According to r²SCAN+U, PuSrBa<sub>2</sub>O<sub>6</sub> in P2<sub>1</sub>/c has an average volume per atom of 17 A^3/atom.
At the r²SCAN level, MnCrY<sub>2</sub>Si<sub>2</sub>C in Cm shows an average volume per atom of 17 A^3/atom.
At the r²SCAN level, InZnTlF<sub>6</sub> in Imma shows an average volume per atom of 17 A^3/atom.
According to r²SCAN+U, CuAg<sub>2</sub>CaF<sub>6</sub> in P2<sub>1</sub>/c has an average volume per atom of 14 A^3/atom.
At the r²SCAN level, Sc2Ni4Zn5 in Fmmm shows an average volume per atom of 15 A^3/atom.
At the r²SCAN+U level, CoCu<sub>2</sub>Rb<sub>3</sub>F<sub>9</sub> in Cm shows an average volume per atom of 14 A^3/atom.
According to r²SCAN+U+rVV10, nickel trichloride in P312 has an average volume per atom of 21 A^3/atom.
According to r²SCAN, ZnWTi<sub>2</sub> in Fm-3m has an average volume per atom of 16 A^3/atom.
According to r²SCAN+rVV10, La<sub>4</sub>P<sub>3</sub>S in Cmmm has an average volume per atom of 27 A^3/atom.
According to r²SCAN+rVV10, NaMn(SCN)3·3H2O in P-3, no. 147 has an average volume per atom of 13 A^3/atom. As measured, NaMn(SCN)3·3H2O (P-3) has a volume of 14.11 Å³/atom (diffraction).
At the r²SCAN level, ScCo5P2 in Immm shows an average volume per atom of 12 A^3/atom.
According to r²SCAN, Ti6ZnGa2 in C2/m has an average volume per atom of 16 A^3/atom.
According to r²SCAN, TiTa2Rh5 in Pbam has an average volume per atom of 15 A^3/atom.
According to r²SCAN, SnAu in Pnma has an average volume per atom of 22 A^3/atom. Experimentally, SnAu (P63/mmc) has a volume of 22.35 Å³/atom (diffraction).
According to r²SCAN+rVV10, C<sub>12</sub>H<sub>11</sub>CdCl<sub>2</sub>N<sub>5</sub>O<sub>3</sub> in P-1 has an average volume per atom of 11 A^3/atom.
At the r²SCAN level, ZrInNiSe<sub>3</sub> in Cmcm shows an average volume per atom of 23 A^3/atom.
At the r²SCAN+rVV10 level, C<sub>26</sub>H<sub>20</sub>B<sub>2</sub>Br<sub>2</sub>N<sub>4</sub>O<sub>4</sub> in P-1 shows an average volume per atom of 10 A^3/atom.
At the r²SCAN level, HfZn in Pm-3m shows an average volume per atom of 18 A^3/atom.
At the r²SCAN level, rubidium hexafluoroarsenate in R-3 shows an average volume per atom of 15 A^3/atom.
According to r²SCAN, Sn<sub>3</sub>AlIr<sub>4</sub>Y<sub>2</sub> in P-4m2 has an average volume per atom of 20 A^3/atom.
According to r²SCAN, Y<sub>6</sub>O<sub>5</sub>F<sub>8</sub> in C222 has an average volume per atom of 14 A^3/atom.
According to r²SCAN+U, K2Mn(SO4)F3 in Pbcn has an average volume per atom of 15 A^3/atom. When it is measured, the volume is 15.02 Å³/atom (diffraction).
According to r²SCAN, MnCoP2 in Pmc21 has an average volume per atom of 12 A^3/atom.
According to r²SCAN, PtSrSi<sub>2</sub> in Cmcm has an average volume per atom of 20 A^3/atom.